Computed values

In the lab, SZn (F-43m) shows a volume of 19.09 Å³/atom (diffraction). Stillinger-Weber (force field) gives zinc-blende SZn a cell volume per atom of 20 Å3/atom.

DFT (PBE) predicts that CoPtRuSi6 (space group P3m1, trigonal) has a calculated band gap of 0.0 eV.

rev-vdW-DF2 gives 2H-CuAlO2 (space group P63/mmc) a calculated band gap of 1.8 eV.

DFT (PBE) predicts that InCu7O4 (space group R-3m) (at 2 GPa) has a volume change of -2.891 %.

DFT (PBEsol) gives Al2C3Nb5 (space group R-3m, rhombohedral) a density of 6.748 g/cm^3, a mean nearest-neighbor separation of 2.309 angstrom, a cell parameter a of 3.093 angstrom, a unit cell dimension c of 49.39 angstrom and an average first-shell bond length around the Nb site of 2.183 angstrom.

PET-MAD-S 1.6 (machine-learned potential) predicts that As4MoNb (space group Cm, monoclinic) has a bulk modulus B of 119 GPa.

DFT (PBEsol) gives Ru2B3 (space group P63/mmc) an electronic density of states near the Fermi level (within about 0.2 eV) of 0.204 states/eV per atom.

As measured, ZnS0.5Te0.5 (alloy) has a band gap of 2.36 eV. GW (G₀W₀@LDA) predicts that Zn2STe (space group P-4m2) has a calculated band gap of 1.7 eV.

DFT-LDA predicts that BiSbV3 (space group R-3m, rhombohedral) ((0001) in-plane biaxial strain of +1%, no out-of-plane cell relaxation) has an electronic density of states near the Fermi level (within about 0.2 eV) of 1.092 states/eV per atom.

DFT (PBEsol) gives beta-O2Sb a m_e* of 0.77 m_0.

DFT (PBE) predicts that Ca2SnTiO6 (space group Pmm2) has a minimum optical phonon frequency ω_min at the Γ point (imaginary modes negative) of 60.25 cm⁻¹.

DFT (PBEsol) predicts that ordered Mg0.5Zn0.5O (space group Cm, monoclinic) ((100) biaxial strain, ε = +2%) has a cell volume per atom of 12 Å3/atom.

DFT (PBE) predicts that a sheet of MoS3 (remark: doubtful: the cells may differ in a second way, such as a distortion that only some of them made, so their differences needn't come from the stated change) has a m_e* of 1.64 m_0.

vdW-DF-C09 predicts that CuO3Zn2 (space group P3m1, trigonal) has a cell volume per atom of 12 Å3/atom.

r2SCAN meta-GGA gives KCo4F13 (space group I-4) a maximum local spin moment of 3.150 μB.

When unstrained O3SiZn (C2/c) is measured, the volume is 11.05 Å³/atom (diffraction). DFT (PBEsol) predicts that O3SiZn (space group Ibam, orthorhombic) (uniaxial [100] strain of +0.75%) has a cell volume per atom of 14 Å3/atom.